First-principles data

Ti2CN (P4/mmm), +2% biaxial strain in the (001) plane / DFT (PBE) / average volume per atom: 10.2 Å^3/atom
AlGaIn4N6 (P3m1) / DFT (PBEsol) / average volume per atom: 13.9 Å^3/atom
Pd2CoTi3Ge3 (Amm2) / DFT (PBE) / average volume per atom: 15.2 Å^3/atom
SnPbPd5 (R3m) / DFT (PBEsol) / average volume per atom: 18.0 Å^3/atom
AlLaO3 (P3m1) / SevenNet-l3i5 (machine-learned potential) / average volume per atom: 13.8 Å^3/atom [lab value: AlLaO3 (Pm-3m): volume 11.08 Å³/atom (diffraction)]
Al2SeS (Pmn21), uniaxially strained by -0.8% along [100] / DFT-LDA (remark: doubtful: it relaxed to a cell whose proportions differ from the given one's by over 8%) / average volume per atom: 23.1 Å^3/atom
Ge2ZrTiO6 (Pmm2) / DFT (PBE) / average volume per atom: 13.9 Å^3/atom
Mg2GeO4 (P-3m1), -1.6% uniaxial strain along [11-20] / r2SCAN meta-GGA / average volume per atom: 10.8 Å^3/atom [lab value: unstrained Mg2GeO4 (Fd-3m): volume 10.01 Å³/atom (diffraction)]